DFT results

crystal  space group  system  functional  volume per atom [Å3/atom]  experiment
SrCaAsI  R3m, no. 160  -  PET-OMAD-S (machine-learned potential)  32.2  -
orthorhombic V<sub>2</sub>O<sub>5</sub>  Pmmn, no. 59  biaxial ε<sub>∥</sub> = +1.5%, (100) plane  PET-OMAD-S (machine-learned potential)  13.1  unstrained V2O5 (Pmmn): volume 12.80 Å³/atom (292 K, diffraction)
Al<sub>2</sub>InP<sub>3</sub>  P6<sub>3</sub>22, no. 182  -  PBEsol+D3(BJ)  17.1  -
TiNbGa<sub>2</sub>As<sub>2</sub>  P4mm, no. 99  -  r2SCAN  16.9  -
Li2Nb2Se3S  P3m1  -  MS-PBEl  17.7  -
Na<sub>2</sub>Li<sub>2</sub>SnO<sub>4</sub>  C2/m, no. 12  +1.5% uniaxial strain parallel to [100]  PBEsol  12.0  -
BaAgGe  P4/nmm, no. 129  -  PBEsol  26.5  -
tiemannite (HgSe)  -  biaxial ε<sub>∥</sub> = +2%, (110) plane  BEEF-vdW  32.6  unstrained HgSe (F-43m): volume 27.98 Å³/atom (diffraction)
ZrTi<sub>5</sub>O<sub>3</sub>  P31m, no. 157  -  SevenNet-0 (machine-learned potential)  12.8  -
chalcopyrite CdSnSb<sub>2</sub>  -  biaxial ε<sub>∥</sub> = -1.2%, (100) plane  HSE06  34.4  -
La<sub>2</sub>MnFeO<sub>6</sub>  R-3, no. 148  -  SevenNet-l3i5 (machine-learned potential)  12.5  -
Hf4Nb4ZnIn  Cmmm  -  PBEsol  19.1  -